First-principles data

Compound & Symmetry & Case & Method & Calculated smallest direct gap [eV] & experimental value \\
\hline
ordered Mg0.5Cd0.5Se & R3m & +1% biaxial strain in the (10-10) plane, other dimensions held & RPBE & 1.247 & - \\
Y2O2Te & I4/mmm & +1% biaxial strain in the (001) plane & HSE06@PBE & 3.060 & - \\
m-hafnia & - & - & DFT-r2SCAN & 4.663 & smallest direct gap = 5.61 eV (monoclinic, powder, 300 K, diffuse reflectance) \\
BiSbSe3 & Pnma & - & r2SCAN0 & 2.032 & - \\
GeSi2O6 & C2 & +4.5% shear strain between [100] and [010] & DFT-PBE & 4.671 & - \\
Hf3S4Se2 & P3m1 & - & HSE06@PBE & 2.307 & - \\
molybdenum ditelluride & - & sheet & DFT-HSE06 & 1.597 & - \\
Ba2WO5 & Pnma & on the lattice of Sr2WO5 & HSE06@PBE & 4.627 & unstrained Ba2WO5 (Pnma): band gap = 3.9 eV (powder, UV-vis diffuse reflectance) \\
MgZnSn2O6 & R3 & at 6 GPa & HSE06@PBE & 4.151 & - \\
BaPbTi2O6 & Fm-3m & - & GLLB-SC & 3.630 & - \\
ordered Sn0.0625Si0.4375Ge0.5 & Pm & +2% biaxial strain in the (100) plane & GLLB-SC & 0.425 & - \\
AlBN2 & Amm2 & - & DFT (LDA) & 2.843 & - \\
cubic ruthenium diselenide & - & - & PBE+rVV10L & 0.582 & - \\
YSc2Ga2N5 & R3m & on the lattice of YSc2In2N5 & RPBE & 1.672 & - \\
3C-SiC & F-43m & +2% biaxial strain in the (111) plane & GW (G0W0@PBE) & 5.348 & unstrained SiC (3C, F-43m): smallest direct gap = 6.0 eV (298 K) \\
h-boron nitride & - & +1.5% biaxial strain in the (0001) plane & non-SCC DFTB+LJ (tight binding) & 3.372 & BN (hexagonal layered, P63/mmc): smallest direct gap = 6.36 eV (film, 300 K, photocurrent excitation spectroscopy) \\
ordered Ga0.5Al0.5Sb & P3m1 & - & GLLB-SC & 0.601 & - \\
PbSrSn2O6 & P4mm & - & HSE06@PBE & 3.400 & - \\
Ge2CO6 & C222 & - & DFT-HSE06 & 5.197 & - \\
tetragonal zirconium dioxide & - & +2.4% uniaxial strain along [001] & DFT-PBE & 4.202 & ZrO2 (tetragonal, P42/nmc): smallest direct gap = 5.87 eV (film, nanostructure, 5 nm layers in Al2O3 nanolaminate, Al2O3 absorption subtracted, optical transmission and reflection) \\
Na2CoGaO4 & C2/m & +1.6% uniaxial strain along [010] & DFT-PBEsol & 1.103 & - \\
Li2PdO2 & Immm & - & B3LYP+D3(BJ) & 3.987 & - \\
Pb2ZrTiO6 & P4mm & - & DFT-PBE & 2.433 & - \\
tantalum dioxybromide & P4/mmm & - & GW (G0W0@PBE) & 3.360 & - \\